Simulation summary

Q: What does DFT (r2SCAN) give for Al3CoZrSc [P-3m1]?
A: The mean E_vac for a set of vacancies is 2.23 eV.

Q: What does r²SCAN+rVV10 give for rhombohedral CrCl3?
A: The cell volume per atom is 22.1 Å^3/atom.
In the lab, CrCl3 (P3212) shows a volume of 22.60 Å³/atom (diffraction).

Q: What does DFT (r2SCAN) give for Mo2Zn3O9 [P2_1/m]?
A: The bulk modulus is 51 GPa.

Task: estimate the r²SCAN+U+rVV10 result for Ni9CaO10 [P4/mmm].
Answer: density 6.35 g/cc and energy relative to competing phases 55 meV atom⁻¹

Task: estimate the r²SCAN+rVV10 result for the (011) facet of KHTe2O6F2 [P-1].
Answer: E_surf 0.25 J/m^2

Task: estimate the band alignment (HSE06, as a correction to r²SCAN+rVV10) result for the (0001) facet of Mg10ZnO11HF [R-3m] (against: CdTe).
Answer: ΔE_c relative to CdTe (HSE06, most stable surface) 0.68 eV, HSE06 valence band offset (hole barrier) from CdTe at the most stable surface 2.86 eV and lower of the HSE06 electron and hole injection barriers from CdTe 0.68 eV

Task: estimate the DFT (r2SCAN) result for the (100) facet of GaCu2Sr2 [Immm].
Answer: E_surf 0.63 J/m^2

Q: What does hybrid DFT (HSE06) give for Rb2ZnCl4 [Pnma]?
A: The calculated minimum direct band gap is 5.98 eV and the calculated band gap including spin-orbit coupling is 5.97 eV.

Q: What does the study of doping limits (r²SCAN+rVV10, against HSE06's band edges) give for GeS [P2_1/m]?
A: The p-type pinning energy relative to the VBM is -0.57 eV and the E_C − E_F at the n-type doping limit is 0.63 eV.

Task: estimate the DFT (r2SCAN) result for the (021) facet of Pt7PbBa16O24 [Amm2] (remark: may be polar).
Answer: E_surf 0.75 J/m^2

Task: estimate the r²SCAN+rVV10 result for Zn11SnTe8Se4 [P1].
Answer: calculated band gap 1.47 eV

Q: What does r²SCAN+rVV10 give for Hf3TiGe7TcF32 [Cm] (remark: the magnetic order is undecided)?
A: The total magnetic moment per atom is 0.11 μ_B/atom.